formula & space group & system & experimental value & method & remark & result \\
\hline
Al1 Ga5 P6 & Cm & - & - & PBEsol & - & calculated smallest valence-to-conduction band gap at the same k-point 1.625 eV \\
Mg1 Ni2 O4 & I4$_{1}$/a & - & - & r2SCAN & - & maximum local spin moment 0.859 μ_B \\
Ge3Si3N8 & Pm & Ga substituting for Ge (site 3 of 3), 1 in 6 & - & PET-MAD-S 1.6 (machine-learned potential) & - & ΔE$_{sub}$ 0.7 eV \\
Mg1 O3 Zn2 & R3 & neutral vacancy on the oxygen sublattice ($\mathrm{V_{O}}$) (site 4 of 4), 24-atom cell, μ$_{i}$ = μ$_{i}$(pure element) & - & PBE & doubtful: it includes the strain energy of another functional's geometry & E$_{form}$ 3.5 eV \\
MnP-type platinum silicide & - & (010)-oriented surface, 3.6-Å-thick slab & - & PBEsol & - & average nearest-neighbor distance 2.424 angstrom; slab thickness d between the centres of the outermost atoms 2.626 angstrom; smallest interatomic separation 2.424 angstrom \\
ordered Zr$_{0.5}$Ti$_{0.5}$O$_{2}$ & I4$_{1}$/a & - & - & PBEsol & doubtful: it includes the strain energy of another functional's geometry & energy relative to the composition-weighted average of ZrO$_{2}$ and TiO$_{2}$ in their P42/nmc forms -57.67 meV/atom \\
platinum diselenide & Pa$\bar{3}$ & - & PtSe2 (P-3m1): volume = 20.18 Å³/atom (diffraction) & MACE-MPA-0 (machine-learned potential) & - & atomic volume 20 Å3/atom \\
ordered Zr$_{1.5}$Ti$_{0.5}$N & Amm2 & scandium dopant on a zirconium site ($\mathrm{Sc_{Zr}}$) (site 2 of 2), on 1 of 12 sublattice sites & - & PBE & - & unit-cell parameter a 3.240 angstrom; lattice constant b 7.676 angstrom; cell length c 7.335 angstrom; avg. dopant–NN distance (3 neighbors) 2.249 angstrom; relative variation of the volume per atom -0.260 % \\
SnGe3 & R3m & P substituting for Ge (next to 1 Ge and 3 Sn), 1 in 21 & - & PBE & doubtful & density of electronic states g(E) within roughly 0.4 eV on either side of the Fermi level 0.136 states/eV per atom \\
Cd3 S3 Se1 Zn1 & Ima2 & neutral vacancy on the sulfur sublattice ($\mathrm{V_{S}}$) (site 2 of 2), 32-atom cell, μ$_{i}$ = μ$_{i}$(pure element) & - & MACE-MPA-0 (machine-learned potential) & - & E$_{form}$ 2.6 eV \\
Fe2Co5 & C2/m & - & - & PBEsol & - & unit-cell parameter a 8.159 angstrom; lattice constant b 2.469 angstrom; cell length c 7.460 angstrom; theoretical density 9.030 g/cc; average nearest-neighbor distance 2.441 angstrom; lattice angle β of the conventional cell 95.92 degrees \\
Pt3 S1 Se5 & R3 & isolated sheet, number of layers: 2 & - & r2SCAN+rVV10 & doubtful & VBM depth below vacuum 5.3 eV \\